First-principles data

[DSH] orthorhombic ordered In₀.₂₅Al₀.₇₅P (#38): theoretical smallest direct gap = 2.285 eV
[HSE06] trigonal LiNaAg₂Se₂ (#164): theoretical smallest direct gap = 0.929 eV
[HSE06] orthorhombic ScGaAl₂N₄ (#65), +1.5% uniaxial strain along [100], other dimensions held: theoretical smallest direct gap = 3.546 eV, energy relative to the unstrained cell = 3.260 meV/atom, uniaxial stress, positive in tension = 7.338 GPa
[HSE06] orthorhombic In₂Ga₂AsSb₃ (#25): theoretical smallest direct gap = 0.211 eV
[TASK] layered perovskite Sr₂Nb₂O₇ (#36): theoretical smallest direct gap = 3.722 eV [measured: band gap 3.9 eV (layered perovskite)]
[HSE06] tetragonal ScCuOSe (#129), on the lattice of ScCuOS: theoretical smallest direct gap = 2.759 eV
[GW (G0W0@HSE06)] tetragonal MgBe₂ZnS₄ (#111), +1% biaxial strain in the (001) plane: theoretical smallest direct gap = 4.970 eV
[HSE06+D3(BJ)] monoclinic N₂SeS₂O₂ (#15), at 2 GPa: theoretical smallest direct gap = 2.276 eV
[HSE06] triclinic Ba₄Sn₂SeS₇ (#1) (remark: doubtful: the cells may differ in a second way, such as a distortion that only some of them made, so their differences needn't come from the stated change): theoretical smallest direct gap = 3.117 eV
[r2SCAN] Cs2HgSiSe4 (I-42m): theoretical smallest direct gap = 2.211 eV
[HSE06] monoclinic Li₂Sc₂Se₃Te (#5): theoretical smallest direct gap = 3.166 eV
[r2SCAN] orthorhombic ordered ZnS₀.₂₅Te₀.₇₅ (#25): theoretical smallest direct gap = 1.430 eV
[HSE06] orthorhombic CaMgSeS (#38), -2.4% uniaxial strain along [010]: theoretical smallest direct gap = 3.645 eV, energy relative to the unstrained cell = 2.898 meV/atom, uniaxial stress, positive in tension = -1.634 GPa
[AM05] monoclinic Mg₂V₂O₇ (#12), -1.5% biaxial strain in the (100) plane: theoretical smallest direct gap = 2.822 eV
[r2SCAN] tetragonal RbAgCaH₄ (#107): theoretical smallest direct gap = 2.400 eV
[r²SCANh+SOC] orthorhombic BaCaBeSb₂ (#36), at 2 GPa: theoretical smallest direct gap = 0.845 eV
[DSH] triclinic CaB₂SiS₆ (#1): theoretical smallest direct gap = 4.389 eV
[HSE06] tetragonal LaScCu₂O₂Te₂ (#99), on the lattice of LaYCu2O2Te2: theoretical smallest direct gap = 1.591 eV
[HSE06] trigonal Lu₂Se₃ (#164): theoretical smallest direct gap = 3.519 eV, energy relative to the R-3c structure = 46.24 meV/atom
[MGGAC] rhombohedral Ti₂Pt₂GeSi (#160): theoretical smallest direct gap = 1.489 eV
[HSE06] tetragonal Li₂Na₂SeTe (#99): theoretical smallest direct gap = 2.354 eV
[LC-ωPBE] trigonal NaScS₂ (#164): theoretical smallest direct gap = 8.656 eV
[r²SCAN+D3(BJ)] B-V₂O₅, +3% shear strain between [001] and [010]: theoretical smallest direct gap = 1.817 eV [measured: unstrained V2O5 (Pmmn): smallest direct gap 2.3 eV (powder, diffuse reflectance)]
[mTASK] rhombohedral AlTe (#166): theoretical smallest direct gap = 3.490 eV